DFT results

We ran r²SCAN on WC-type VN (space group P-6m2) and found that its volume is 8.5 Å³/atom. In experiments on VN (Fm-3m), the volume is 8.82 Å³/atom (293 K, diffraction).

When ordered W0.25Mo0.75 (space group P2/m) is calculated with GGA-PBEsol, the volume is 15.4 Å³/atom.